Calculated properties

Q: What does DFT-r2SCAN give for a (001)-oriented film of aluminum arsenide (approx. thickness 8 Å, Sb instead of the outermost Al)?
A: The density of electronic states g(E) within roughly 0.2 eV on either side of the Fermi level is 0.428 states/eV per atom.

Q: What does DFT (LDA) give for hexagonal cesium cadmium bromide (remark: doubtful: it includes the strain energy of another functional's geometry)?
A: The heat of formation is -1.5 eV/atom.
In experiments on it, the formation enthalpy is -743 kJ/mol (powder, 298.1 K, solution calorimetry).

Q: What does DFT-PBEsol give for the (1 1 0) Ge1 Pt1 Zr1 surface [F-43m] (film 4.3 angstroms in thickness)?
A: The mean nearest-neighbour distance is 2.547 Å, the extent of the slab's atomic coordinates along the surface normal is 2.232 Å and the minimum interatomic distance is 2.495 Å.

Task: estimate the DFT-PBEsol result for the (1 0 1) Pt1 Si4 surface [P4/nbm] (film 7.3 angstroms in thickness).
Answer: density of electronic states g(E) within roughly 0.2 eV on either side of the Fermi level 0.315 states/eV per atom

Task: estimate the DFT-PBEsol result for F3 Li1 V1 [R3c].
Answer: total magnetic moment per atom 0.6 Bohr magnetons per atom

Task: estimate the DFT-PBEsol result for a (111) film of Ag2O (about 11 Å thick).
Answer: EA 4.7 eV

Q: What does r²SCAN+D4 give for In4 Mg1 O8 Zn1 [F-43m]?
A: The one-third of the trace of the high-frequency dielectric tensor is 3.931, the directionally averaged long-wavelength refractive index is 1.983 and the birefringence (n_e − n_o) is 0.000.

Q: What does DFT-PBE give for the (1 0 1) bismuth oxyselenide surface [I4/mmm] (film 7.4 angstroms in thickness) (remark: doubtful: it includes the strain energy of another functional's geometry)?
A: The surface energy per unit area is 0.4 J m-2.

Q: What does DFT-PBEsol give for a 2D slab of 1T-titanium diselenide [P-3m1] (N = 4 layers)?
A: The work function φ is 5.4 eV.

Q: What does PET-MAD-S 1.6 (machine-learned potential) give for the (1 0 0) Ga1 P1 Ru2 surface [P2_1] (film 9.5 angstroms in thickness)?
A: The surface energy per unit area is 2.2 J m-2.

Q: What does PET-OMat-S (machine-learned potential) give for the (1 1 0) chalcopyrite copper indium sulfide surface (film 5.9 angstroms in thickness)?
A: The surface energy per unit area is 0.4 J m-2.

Q: What does DFT-r2SCAN give for As substituting for Ge in B20 RhGe [P213] (1 in 16)?
A: The density of electronic states g(E) within roughly 0.4 eV on either side of the Fermi level is 0.253 states/eV per atom.

Task: estimate the r²SCAN+rVV10 result for Te substituting for I in BiSeI [Pnma] (1 in 8).
Answer: total magnetic moment per cell 1 μ_B and largest single-site spin moment (m_max) 0.430 μ_B

Q: What does rigid-ion Morse (force field) give for the (0001) ilmenite-type magnesium metagermanate surface [R-3] (film 9.2 angstroms in thickness)?
A: The surface energy per unit area is 1.2 J m-2.

Task: estimate the HSEsol result for orthorhombic lithium indium selenide.
Answer: calculated max. energy gap near E_F 2.499 eV and calculated E_LUMO − E_HOMO 2.499 eV
Experimentally, LiInSe2 (Pna21) has a band gap of 2.83 eV (300 K, UV-vis-NIR transmission).

Q: What does DFT-PBEsol give for the (1 0 0) ordered Sn0.5Si0.5O2 surface [Pmn2_1] (film 5.9 angstroms in thickness)?
A: The surface energy per unit area is 1.0 J m-2.

Task: estimate the DFT-PBEsol result for Sr4Te3Se [Pm-3m].
Answer: static ε_r 13

Q: What does PET-OMat-S (machine-learned potential) give for Ca1 Se2 Te2 Y2 [P2/m]?
A: The transverse sound velocity v_t of the polycrystalline aggregate is 2.226 km s⁻¹ and the Debye temperature from elastic constants is 231.2 K.

Task: estimate the SevenNet-0 (machine-learned potential) result for ordered Cd0.5Zn0.5Te [P3m1].
Answer: heat of formation -0.5 eV/atom

Task: estimate the rSCAN result for Pb1 Ti3 [P6_3/mmc].
Answer: density of electronic states g(E) within roughly 0.2 eV on either side of the Fermi level 0.983 states/eV per atom

Task: estimate the DFT (LDA) result for the Al_Hg defect in Hg1 Mg2 [Pnma] (sublattice concentration 1/8) (remark: doubtful: it includes the strain energy of another functional's geometry).
Answer: energy of substitution 1.3 eV

Q: What does HSE06@PBE give for the (1 0 0) ordered Ge0.5Si0.5O2 surface [P2_1] (film 4.3 angstroms in thickness)?
A: The calculated band gap is 6.2 eV.

Task: estimate the DFT-PBE result for the (1 1 0) MgAgAs-type LuAuSn surface (film 11.6 angstroms in thickness) (remark: doubtful: it includes the strain energy of another functional's geometry).
Answer: surface energy per unit area 1.2 J m-2

Q: What does DFT-PBE give for Ba2 O6 Ru1 Zr1 [C2/m]?
A: The density of electronic states g(E) within roughly 0.4 eV on either side of the Fermi level is 0.204 states/eV per atom, the spin polarization ratio near the Fermi energy is -35.89 % and the largest single-site spin moment (m_max) is 1.380 μ_B.

Task: estimate the DFT-PBEsol result for the Ga_Al (q = 0) defect (site 2 of 3) in ordered Al1.5Ga0.5O3 [R3] (40 atoms per supercell).
Answer: mean outward displacement of first-shell atoms from the defect site 0.050 Å and max. displacement of host atoms 0.063 Å

Q: What does AM05 give for Fe1 P2 Sc3 Y3 [Amm2]?
A: The density of electronic states g(E) within roughly 0.4 eV on either side of the Fermi level is 1.020 states/eV per atom.

Task: estimate the DFT-r2SCAN result for the (1 0 0) Co1 Ni2 Si6 surface [Immm] (film 7.6 angstroms in thickness).
Answer: surface energy per unit area 1.6 J m-2

Q: What does rigid-ion Morse (force field) give for ordered Sn0.5Ge0.5O2 [I4_1md]?
A: The V/N is 11 Å3/atom.

Task: estimate the DFT-r2SCAN result for silicon.
Answer: longitudinal sound velocity v_l (polycrystalline) 9.016 km s⁻¹, transverse sound velocity v_t of the polycrystalline aggregate 5.439 km s⁻¹ and Debye temperature from elastic constants 657.2 K
When Si (Fd-3m) is measured, the longitudinal speed of sound is 9101 m/s, or 9.101 km/s, the transverse speed of sound is 5.84 km/s (approximate) and the Debye temperature is 645 K (diamond, 300 K).

Q: What does optB88-vdW give for Sn3SiGe [Pm] (remark: doubtful: it includes the strain energy of another functional's geometry)?
A: The heat of formation is 0.1 eV/atom.

Q: What does HSE06@PBE give for a 2D slab of 1T-tin diselenide [P-3m1] (N = 3 layers)?
A: The EA is 5.1 eV.
Measurements on SnSe2 (P-3m1) find an electron affinity of 5.18 eV (n-type).

Task: estimate the DFT-r2SCAN result for the (11-20) C2 Hf1 Ta1 surface [R-3m] (film 8.0 angstroms in thickness) (remark: doubtful: it includes the strain energy of another functional's geometry).
Answer: surface energy per unit area 3.7 J m-2